Computed values

| Compound | Space group | Case | Method | Remark | Top optical phonon [cm-1] | measured |
|---|---|---|---|---|---|---|
| ordered K2Te0.5Se0.5 | P4/mmm, No. 123 | on the lattice of Rb4TeSe | HSE06 | without LO-TO splitting | 128 | - |
| WPd3 | I4/mmm, No. 139 | at 2.5 GPa | r2SCAN | without LO-TO splitting | 231 | - |
| Ga3Al4Sb7 | R3m, No. 160 | - | r2SCAN | without LO-TO splitting | 330 | - |
| Ti4ZnPd | Cmmm, No. 65 | - | PET-OMat-S (machine-learned potential) | without LO-TO splitting | 291 | - |
| B19 MoRh | - | -1.2% uniaxial strain along [010] | HISS | without LO-TO splitting | 231 | - |
| LaAlF6 | Fm-3m | - | PBEsol | without LO-TO splitting | 624 | - |
| Hg2Zn3S2Te3 | R3m, No. 160 | +1.5% shear strain between [1-100] and [11-20] | r2SCAN | without LO-TO splitting | 308 | - |
| graphite (C) | P63/mmc | started as P63/mmc | rev-vdW-DF2 | without LO-TO splitting | 1566 | highest zone-centre phonon 1587 cm⁻¹ (graphite, single crystal, E1u mode, infrared-active) |
| ZnIn2S2Se2 | P1, No. 1 | at 6 GPa | PBEsol | without LO-TO splitting | 339 | - |
| Ga7P2As3Sb2 | R3m, No. 160 | - | r2SCAN | without LO-TO splitting | 362 | - |
| Cu3N | Pm-3m | +3% uniaxial strain along [111] | r2SCAN | without LO-TO splitting | 673 | Cu3N (cubic anti-ReO3, Pm-3m): highest zone-centre phonon 629.1 cm⁻¹ (film, FTIR reflectivity and transmissivity) |
| Sc6O | P-31m | - | HSE06 | without LO-TO splitting | 340 | - |